Calculated properties

1. NaMgPO4 in I-4: HSE06 calculated least direct gap 6.75 eV
2. RbAg$_{3}$S$_{2}$ in P$\bar{3}$m1: r2SCAN+rVV10 calculated least direct gap 2.44 eV
3. Ca$_{2}$TiO$_{4}$ in I4/mmm: HSE06 calculated least direct gap 3.82 eV, density 3.70 g/cm³, energy above competing phases 68 meV/atom
4. GaGe3As in R-3m: HSE06 calculated least direct gap 0.85 eV
5. Sr$_{2}$VO$_{4}$(OH) in P2$_{1}$/c: HSE06 calculated least direct gap 5.50 eV
6. BaAu$_{2}$(SO$_{4}$)$_{2}$ in Ccce: r2SCAN+rVV10 calculated least direct gap 2.06 eV
7. BaCS$_{3}$ in R3m: HSE06 calculated least direct gap 1.78 eV
8. Ho$_{5}$O$_{7}$Cl in R$\bar{3}$m: HSE06 (remark: 4f levels left out) calculated least direct gap 6.10 eV
9. AgAlI$_{4}$ in Cmcm: HSE06 calculated least direct gap 2.98 eV
10. Tl$_{3}$SeCl in Cmcm: HSE06 calculated least direct gap 0.96 eV
11. potassium cyanate in P$\bar{3}$m1: HSE06 calculated least direct gap 5.69 eV
12. SrBr$_{2}$F in I4/mmm: HSE06 calculated least direct gap 3.11 eV
13. RuP$_{6}$S$_{2}$ in C2/m: HSE06 calculated least direct gap 0.41 eV
14. ZrTaN$_{3}$ in C2/m: HSE06 calculated least direct gap 1.29 eV
15. sodium hydride in F$\bar{4}$3m: HSE06 calculated least direct gap 5.38 eV
16. SrH2 in P4/nmm: HSE06 calculated least direct gap 4.79 eV, density 3.27 g/cm³, energy above competing phases 29 meV/atom; vs observed: SrH2 (orthorhombic, Pnma): density = 3.26 g/cm³
17. KBr$_{2}$Cl in P2/m: HSE06 calculated least direct gap 2.77 eV
18. Sr$_{3}$Ca$_{2}$SnS$_{6}$ in Cmcm: HSE06 calculated least direct gap 1.25 eV
19. ThH2I2 in P-3m1: HSE06 calculated least direct gap 3.04 eV
20. BiSI in Pnma: HSE06+D3 calculated least direct gap 2.45 eV, density 7.11 g/cm³; vs observed: smallest direct gap = 1.63 eV (room-temperature photoluminescence peak), density = 6.6 g/cm³ (paraelectric phase I)
21. NaBiTi2O6 in R3: HSE06 calculated least direct gap 4.14 eV; vs observed: Bi0.5Na0.5TiO3 (rhombohedral perovskite, R3c): band gap = 3.3 eV
22. Rb2Po2O5 in Pba2: HSE06 calculated least direct gap 2.29 eV
23. Ba2ScPaO6 in Fm-3m: HSE06 calculated least direct gap 5.48 eV
24. Ba$_{2}$Se$_{2}$S in I4$_{1}$md: HSE06 calculated least direct gap 1.58 eV